Calculated properties

Calculations on Fe4RbKSe4 (space group P4/mmm) (1 + 1 superlattice) with DFT (PBEsol) yield a volume of 20.3 Å³ per atom.
With DFT (PBEsol), we obtain for A15 SnMo3 (space group Pm-3n, cubic) a volume of 16.2 Å³ per atom.
With DFT (PBEsol), we obtain for ZrTiNi4 (space group Cmmm) a volume of 13.0 Å³ per atom.
With HSE06 hybrid DFT, we obtain for KZrO3 (space group C2/m) a volume of 14.5 Å³ per atom.
With MACE-MPA-0 (machine-learned potential), we obtain for MgSrBa2Se2S2 (space group Pm, monoclinic) (1 + 1 superlattice) a volume of 29.8 Å³ per atom.
With r2SCAN+D3(BJ), we obtain for BiSmO2Br2 (space group P4mm, tetragonal) (1 + 1 superlattice) a volume of 20.2 Å³ per atom.
With HSE06 hybrid DFT, we obtain for ordered ZrTe0.5Se0.5 (space group Pmc21, orthorhombic) a volume of 22.4 Å³ per atom.
With MACE-MPA-0 (machine-learned potential), we obtain for ZrPtCuIn (space group P42/mmc) a volume of 17.8 Å³ per atom.
Calculations on Ga2InAlAs4 (space group Pc, monoclinic) (2 + 2 superlattice) with DFT (PBEsol) yield a volume of 24.2 Å³ per atom.
Calculations on RuHfGe (space group Pnma, orthorhombic) with r2SCAN meta-GGA yield a volume of 16.4 Å³ per atom.
With r2SCAN meta-GGA, we obtain for CoTiB3 (space group Cmcm, orthorhombic) a volume of 8.2 Å³ per atom.
Calculations on beta-cristobalite-type germanium(IV) oxide (space group I-42d, tetragonal) with HSE06 hybrid DFT (remark: doubtful: two programs disagree under PBEsol) yield a volume of 16.6 Å³ per atom. Measurements on GeO2 (P42/mnm) find a volume of 9.26 Å³/atom (diffraction).
Calculations on ordered Ba0.5Sr0.5Pb2 (space group P2/m, monoclinic) (1 + 1 superlattice) with HSE06 hybrid DFT yield a volume of 36.5 Å³ per atom.
Calculations on Ga2Sc (space group P6/mmm, hexagonal) with SevenNet-0 (machine-learned potential) yield a volume of 17.8 Å³ per atom. In experiments on Ga2Sc (Imma), the volume is 18.06 Å³/atom (diffraction).
Calculations on Zr2C (space group P-3m1) with rSCAN yield a volume of 17.4 Å³ per atom.
Calculations on Ag2Ca2SrBa (space group C2/m, monoclinic) (2 + 2 superlattice) with DFT (PBEsol) yield a volume of 33.7 Å³ per atom.
Calculations on ordered W0.5Mo0.5Rh (space group P4/mmm, tetragonal) with PET-OMat-S (machine-learned potential) yield a volume of 14.9 Å³ per atom.
With HSE06 hybrid DFT, we obtain for Na2K2PoTe (space group P4mm, tetragonal) (1 + 1 superlattice) a volume of 36.4 Å³ per atom.
Calculations on Sr3Pb3N2Bi2 (space group P-6m2, hexagonal) (1 + 1 superlattice) with r2SCAN meta-GGA yield a volume of 27.9 Å³ per atom.
With r2SCAN meta-GGA, we obtain for ordered Pd2Al1.5Ga1.5 (space group P2/c, monoclinic) (2 + 2 superlattice) a volume of 16.0 Å³ per atom.
With DFT (PBEsol), we obtain for Ga2Y (space group Fd-3m, cubic) a volume of 18.9 Å³ per atom. Experiment gives Ga2Y (P6/mmm) a volume of 21.05 Å³/atom (diffraction).
Calculations on Ti4GeBCP (space group P-6m2) (2 + 2 superlattice) with r2SCAN meta-GGA yield a volume of 13.4 Å³ per atom.
Calculations on SnCeO4 (space group R-3m, rhombohedral) (1 + 1 superlattice) with r2SCAN0 yield a volume of 11.8 Å³ per atom.
Calculations on IrSiP (space group Pmn21, orthorhombic) with mBEEF yield a volume of 14.8 Å³ per atom.
Calculations on Os4YLa (space group F-43m, cubic) (1 + 1 superlattice) with HISS yield a volume of 18.3 Å³ per atom.
With rev-vdW-DF2, we obtain for NbSeS (space group P-3m1, trigonal) (4 + 4 superlattice) a volume of 20.3 Å³ per atom.
With PET-OMAD-S+D3(BJ) (machine-learned potential), we obtain for tetragonal strontium molybdate(VI) a volume of 14.0 Å³ per atom. In experiments on it, the volume is 14.64 Å³/atom (298 K, diffraction).
Calculations on GaAlCu2Sr2N2 (space group P21/m, monoclinic) (2 + 2 superlattice) with r2SCAN meta-GGA yield a volume of 17.2 Å³ per atom.
With PET-OMAD-S (machine-learned potential), we obtain for KCsCAs2 (space group C2/m, monoclinic) (4 + 4 superlattice) a volume of 35.1 Å³ per atom.
Calculations on TiHfBr3Cl3 (space group P31m, trigonal) (1 + 1 superlattice) with rev-vdW-DF2 yield a volume of 27.2 Å³ per atom.
With r2SCAN meta-GGA, we obtain for Cs2MnCdBr6 (space group P-3m1) (1 + 1 superlattice) a volume of 34.3 Å³ per atom.
Calculations on Cu2NaKSe2 (space group P-3m1, trigonal) with HSE06 hybrid DFT yield a volume of 22.5 Å³ per atom.